ordered Sn0.25Si0.75 (No. 187), neutral V_Sn, supercell size: 32 atoms
functional: PW91
DOS within ~0.4 eV of EF: 0.163 states/eV per atom

VCrCl6, sheet
functional: DFT-PBE
remark: doubtful: the cell and its end members may not have kept one structure
mixing enthalpy ΔH_mix with respect to CrCl3 and VCl3 in the same 2D structure: 13.89 meV per atom

InN (F-43m), (110) surface, 10.6 Å film
functional: DFT-HSE06
ionization potential: 5.79 eV

CdCN2 (C2/m)
functional: DFT (LDA)
remark: doubtful
directionally averaged hole effective mass (harmonic mean): 0.783 m_0

alpha-Ta2C (P-3m1), neutral C vacancy, under -1.5% of biaxial strain in the (0001) plane, 27-atom cell
functional: DFT-PBE
DOS within ~0.4 eV of EF: 0.383 states/eV per atom

rock-salt zinc(II) oxide, neutral H_i, supercell size: 32 atoms
functional: RPBE+D3
calculated largest Eg near the Fermi energy: 0.727 eV
calculated energy of the lowest unoccupied state relative to the highest occupied state: 0.000 eV
observed: undoped ZnO (phase not stated): band gap = 3.37 eV (bulk literature value)

CuO (P42/mmc)
functional: DFT-PBE
V/N: 11.2 Å3/atom
observed: CuO (C2/c): volume = 10.13 Å³/atom (diffraction)

Mo2P2O (R-3m), (0001) surface, 18.6 Å film
functional: DFT (LDA)
work function Φ: 5.02 eV

chromium niobate (No. 119), (100) surface, 3.9-Å-thick slab
functional: DFT-PBEsol
surface energy per unit area: 0.67 J/m^2

In3Ga2P2As3 (No. 160), (11-20) surface, 8.4-Å-thick slab
functional: PBE+D3(BJ)
ionization potential: 5.02 eV

CrSn2 (No. 181)
functional: DFT-PBEsol
remark: without LO-TO splitting
ω_max(Γ): 190 cm⁻¹

lanthanum zirconate pyrochlore
functional: DFT-r2SCAN
formation energy per atom: -3.87 eV per atom
observed: formation enthalpy = -4102 kJ/mol (powder, 298 K, high-temperature oxide melt drop solution calorimetry)

In5NAs4 (No. 160)
functional: PET-MAD-S 1.6 (machine-learned potential)
remark: without LO-TO splitting
ω_max(Γ): 518 cm⁻¹

TaSnS4 (No. 10)
functional: DFT (LDA)
DOS within ~0.2 eV of EF: 0.408 states/eV per atom

Ga2AlAsSb2 (No. 156)
functional: PET-OMAD-S (machine-learned potential)
formation energy per atom: -0.16 eV per atom

In2SeS (R3m), sheet, 3 layers
functional: HSE06@PBE
remark: doubtful
ionization potential: 5.83 eV

3R-calcium disilicide, (10-11) surface, 9.7-Å-thick slab
functional: DFT-PBEsol
work function Φ: 3.94 eV

ordered In0.75Al0.25N (No. 6)
functional: DFT-PBE
mean bond length at the Al site for 4-fold coordination: 1.958 Å

L10 CoNi (P4/mmm), (110) surface, 6.9 Å film
functional: DFT (LDA)
magnetization M: 1.19 μB/atom

rock-salt yttrium monophosphide, Zr_Y, 25% Zr-doped
functional: SCAN
DOS within ~0.4 eV of EF: 0.193 states/eV per atom

orthorhombic MnCoSi (No. 62), (010) surface, 7.2-Å-thick slab
functional: DFT (LDA)
work function Φ: 4.74 eV

SrCaIr3O8 (No. 160)
functional: LAK
remark: doubtful: it includes the strain energy of another functional's geometry
formation energy per atom: -1.68 eV per atom

Sn2SiGeSe8 (P-1)
functional: DFT-PBEsol
formation energy per atom: -0.15 eV per atom

L11 PtCu (R-3m), neutral N interstitial, 32-atom cell
functional: DFT-PBE
DOS within ~0.4 eV of EF: 0.518 states/eV per atom

Mo6IrCu (No. 123)
functional: DFT-r2SCAN
formation energy per atom: 0.11 eV per atom

Mg3ZnO4 (R-3m), (11-20) surface, 4.5 Å film
functional: DFT-PBEsol
calculated E_gap: 0.67 eV

WSeTe (No. 186), nanosheet, 3-layer
functional: DFT-r2SCAN
remark: doubtful
ionization potential: 5.49 eV

C11b niobium disilicide, (001) surface, 16.4-Å-thick slab
functional: DFT-PBE
remark: doubtful: it includes the strain energy of another functional's geometry
surface energy per unit area: 1.76 J/m^2

ZrSn3O8 (No. 148)
functional: rigid-ion Morse (force field)
V/N: 11.2 Å3/atom

HfZrS2Se2 (No. 8), nanosheet, 2-layer
functional: optB88-vdW
remark: doubtful
electron affinity (EA): 5.32 eV

In4P2AsSb (No. 38), neutral V_In (next to 2 As and 2 P), 32-atom supercell, referenced to the pure elements
functional: DFT-PBE
formation energy: 3.35 eV

Nb2WMo3S6Se6 (No. 189)
functional: DFT-HSE06
calculated E_gap: 0.00 eV